Simulation summary

Compound, Symmetry, System, Theory, Remark, ΔEf [eV/atom], experiment
TiSnPb₂O₆, Pmm2, -, GGA-PBEsol, doubtful: it includes the strain energy of another functional's geometry, -1.87, -
rock-salt germanium(II) sulfide, -, -, LDA, -, -0.37, "GeS (orthorhombic, Pnma): formation enthalpy -69 kJ/mol"
AgIrW₂, Pmm2, -, MACE-MPA-0 (machine-learned potential), -, 0.28, -
AlScLa₂O₆, R3̄, -, GGA-PBEsol, -, -3.46, -
RuCu2, Fm-3m, -, LAK, doubtful: it includes the strain energy of another functional's geometry, 0.75, -
ZnMg₆Se₇, R3̄m, -, GGA-PBE, -, -1.11, -
copper antimony diselenide, R3m, -, AM05, doubtful: it includes the strain energy of another functional's geometry, 0.01, "CuSbSe2 (Pnma): formation enthalpy -98.49 kJ/mol, or -0.2552 eV/atom (powder, 298 K, EMF)"
Mo2Ni3Ag3, Pm, -, GGA-PBEsol, -, 0.37, -
Sn₂PbBaO₆, P4/mmm, -, TPSS, doubtful: it includes the strain energy of another functional's geometry, -1.91, -
tantalum(IV) selenide, P6₃/mmc, -, rev-vdW-DF2, doubtful: it includes the strain energy of another functional's geometry, -0.81, -
Pd₂GeSi, Cm, -, LDA, -, -0.57, -
Cu4InGa3O8, C2/m, -, MACE-MPA-0 (machine-learned potential), -, -1.39, -
Ga₄BAs₅, R3m, -, LAK, doubtful: it includes the strain energy of another functional's geometry, -0.27, -
Mo₂Fe, P3̄m1, "P3̄m1-ordered, unlike-pair fraction 42%", GGA-PBE, doubtful: it includes the strain energy of another functional's geometry, 0.13, -
Hf3CoPd2Ge3, Amm2, -, GGA-PBE, -, -0.72, -
WSnS₂Se₂, P3m1, -, optB88-vdW, -, -0.34, -
Au₂In₂O₃S₃, C2, -, r²SCAN, doubtful: it includes the strain energy of another functional's geometry, -0.65, -
CoSc₃BC₃, Cm, -, r²SCAN, doubtful: it includes the strain energy of another functional's geometry, -0.54, -
Os2Ge3, P-4c2, -, GGA-PBE, doubtful: it includes the strain energy of another functional's geometry, -0.05, -
SnInAu, Cm, -, r²SCAN+rVV10, doubtful: it includes the strain energy of another functional's geometry, -0.18, -
Pb₂SbTaO₆, Amm2, -, r²SCAN, doubtful: it includes the strain energy of another functional's geometry, -1.87, -
Al₃NiCuIr, P4mm, -, GGA-PBEsol, -, -0.62, -
Al₂B₄N₃P₃, P3m1, -, rev-vdW-DF2, -, -0.02, -
Sc8P3I3, C2/m, -, SevenNet-0 (machine-learned potential), -, -0.92, -